Compound & Space group & System & measured & Functional & Remark & Result \\
\hline
HfWSi$_{4}$ & Amm2 & - & - & DFT (r2SCAN) & - & density of states within about 0.2 eV of the Fermi level 0.428 states/eV per atom \\
AgCoAl & R3m & - & - & DFT (PBEsol) & - & density of states within about 0.2 eV of the Fermi level 0.736 states/eV per atom; mean Fermi velocity 3.174 10⁵ m/s; spin polarisation near the Fermi level -40.11 %; largest spin moment on one atom 0.984 μB \\
Ga2NP & P3m1 & +1% biaxial strain in the (0001) plane & - & WC & - & density of states within about 0.2 eV of the Fermi level 0.086 states/eV per atom \\
PtFe & R$\bar{3}$m & - & PtFe (P4/mmm): ordered moment 2.8 μB (for Fe) & DFT (PBEsol) & - & density of states within about 0.2 eV of the Fermi level 0.758 states/eV per atom; mean Fermi velocity 4.442 10⁵ m/s; spin polarisation near the Fermi level -49.84 %; largest spin moment on one atom 2.819 μB \\
NbWC & P3m1 & - & - & DFT (PBE) & - & density of states within about 0.2 eV of the Fermi level 0.359 states/eV per atom; mean Fermi velocity 6.323 10⁵ m/s \\
L12 MnPt$_{3}$ & - & - & ordered moment 3.6 μB (for Mn) & DFT (PBEsol) & - & density of states within about 0.2 eV of the Fermi level 0.808 states/eV per atom; mean Fermi velocity 4.092 10⁵ m/s; spin polarisation near the Fermi level 28.71 %; largest spin moment on one atom 3.686 μB; Drude plasma energy (mean over directions) 6.152 eV; resistivity times mean free path, ρλ (mean over directions) 7.492 10⁻¹⁶ Ω m² \\
rock-salt LaTe & Fm-3m & - & - & DFT (PBEsol) & - & density of states within about 0.2 eV of the Fermi level 0.648 states/eV per atom; mean Fermi velocity 6.944 10⁵ m/s; Drude plasma energy (mean over directions) 5.148 eV; resistivity times mean free path, ρλ (mean over directions) 13.56 10⁻¹⁶ Ω m² \\
L12 Cu$_{3}$Pd & Pm$\bar{3}$m & - & - & r2SCAN+rVV10 & - & density of states within about 0.2 eV of the Fermi level 0.338 states/eV per atom \\
niobium nitride (NbN) & P6$_{3}$mc & - & - & DFT (r2SCAN) & - & density of states within about 0.2 eV of the Fermi level 0.253 states/eV per atom; mean Fermi velocity 3.275 10⁵ m/s \\
TaWCo$_{3}$Cu & R3m & (0001)-plane biaxial strain: -0.5% & - & DFT (PBE) & - & density of states within about 0.2 eV of the Fermi level 1.293 states/eV per atom; energy relative to the unstrained cell 0.902 meV/atom; mean in-plane stress, positive in tension -2.348 GPa \\
ordered W$_{0.4}$Mo$_{0.6}$ & R$\bar{3}$m & - & - & DFT (PBE) & - & density of states within about 0.2 eV of the Fermi level 0.778 states/eV per atom \\
4H-silver & P6$_{3}$/mmc & - & - & DFT-LDA & - & density of states within about 0.2 eV of the Fermi level 0.272 states/eV per atom; mean Fermi velocity 13.60 10⁵ m/s \\
RuCoAl & Cmcm & - & - & DFT-LDA & - & density of states within about 0.2 eV of the Fermi level 1.057 states/eV per atom; spin polarisation near the Fermi level -11.78 %; largest spin moment on one atom 1.371 μB \\
Ni4Zn & R-3m & - & - & DFT (PBE) & - & density of states within about 0.2 eV of the Fermi level 1.416 states/eV per atom; spin polarisation near the Fermi level -63.18 %; largest spin moment on one atom 0.621 μB \\
Ag$_{2}$CuIn & P3m1 & [11$\bar{2}$0]–[0001] shear strain: +6.75% & - & DFT (PBE) & - & density of states within about 0.2 eV of the Fermi level 0.282 states/eV per atom; mean Fermi velocity 10.07 10⁵ m/s \\
Au$_{7}$Zn & P2/m & uniaxial strain ∥ [010]: +1.5% & - & TPSS & - & density of states within about 0.2 eV of the Fermi level 0.293 states/eV per atom \\
Mo$_{2}$Co & Fm$\bar{3}$m & at p = 1.5 GPa & - & DFT (PBEsol) & - & density of states within about 0.2 eV of the Fermi level 1.259 states/eV per atom \\
La$_{2}$Co$_{2}$O$_{3}$Se$_{2}$ & I4/mmm & NM calculation & - & DFT (PBEsol) & doubtful & density of states within about 0.2 eV of the Fermi level 0.568 states/eV per atom; energy relative to the ferromagnetic start -24.11 meV per Co atom \\
β-cobalt aluminide & - & - & - & DFT (PBEsol) & - & density of states within about 0.2 eV of the Fermi level 0.424 states/eV per atom; mean Fermi velocity 3.221 10⁵ m/s; Drude plasma energy (mean over directions) 4.044 eV; resistivity times mean free path, ρλ (mean over directions) 16.92 10⁻¹⁶ Ω m² \\
Fe$_{2}$Co$_{3}$Pt$_{3}$ & P4mm & uniaxial strain ∥ [100]: +1% & - & DFT-LDA & - & density of states within about 0.2 eV of the Fermi level 0.896 states/eV per atom; spin polarisation near the Fermi level -28.17 %; largest spin moment on one atom 2.927 μB \\
iron diselenide (FeSe$_{2}$) & P6$_{3}$/mmc & - & - & PBE+D3(BJ) & - & density of states within about 0.2 eV of the Fermi level 0.547 states/eV per atom; spin polarisation near the Fermi level 9.95 %; shear modulus (Hill average) 23.95 GPa; Young's modulus (Hill average) 61.81 GPa; largest spin moment on one atom 1.873 μB; energy relative to the Pnnm structure 207.7 meV/atom \\
cerium hexaboride (CeB$_{6}$) & Pm$\bar{3}$m & uniaxial strain ∥ [111]: -0.5% & - & DFT (PBE) & doubtful & density of states within about 0.2 eV of the Fermi level 0.750 states/eV per atom; spin polarisation near the Fermi level 68.24 % \\
Ag$_{2}$H$_{2}$PCl & Amm2 & - & - & DFT-LDA & - & density of states within about 0.2 eV of the Fermi level 0.079 states/eV per atom \\
LaAl$_{2}$Zn$_{2}$ & P$\bar{3}$m1 & - & - & PBE+D3(BJ) & - & density of states within about 0.2 eV of the Fermi level 0.743 states/eV per atom \\
ZrRu3C & Pm-3m & at 2 GPa & - & PBE+rVV10L & - & density of states within about 0.2 eV of the Fermi level 0.302 states/eV per atom \\
Mo$_{3}$Fe$_{3}$AlGe & Pm & (010)-plane biaxial strain: +1.6% & - & SCAN & - & density of states within about 0.2 eV of the Fermi level 0.521 states/eV per atom; spin polarisation near the Fermi level -7.65 %; largest spin moment on one atom 2.601 μB \\
CuPt-ordered GaSb$_{0.5}$As$_{0.5}$ & R3m & - & - & DFT (PBE) & - & density of states within about 0.2 eV of the Fermi level 0.032 states/eV per atom \\
VHfS2Se2 & - & sheet & - & DFT (PBEsol) & - & density of states within about 0.2 eV of the Fermi level 0.509 states/eV per atom; spin polarisation near the Fermi level 81.84 %; largest spin moment on one atom 1.094 μB \\
CoPtPdNi & Pmmm & - & - & DFT (PBEsol) & - & density of states within about 0.2 eV of the Fermi level 1.474 states/eV per atom; mean Fermi velocity 2.651 10⁵ m/s; spin polarisation near the Fermi level -70.51 %; largest spin moment on one atom 1.974 μB \\
ordered W$_{0.2}$Mo$_{0.8}$ & Fmmm & [001]–[010] shear strain: +3.6% & - & DFT (PBEsol) & - & density of states within about 0.2 eV of the Fermi level 0.605 states/eV per atom; energy relative to the unstrained cell 9.695 meV/atom; shear stress 5.580 GPa \\
Ti$_{2}$S$_{2}$SeTe & P3m1 & - & - & PBE+D3(BJ) & - & density of states within about 0.2 eV of the Fermi level 0.378 states/eV per atom \\
half-Heusler MgAuSn & - & - & - & DFT (PBE) & - & density of states within about 0.2 eV of the Fermi level 0.341 states/eV per atom; mean Fermi velocity 10.03 10⁵ m/s \\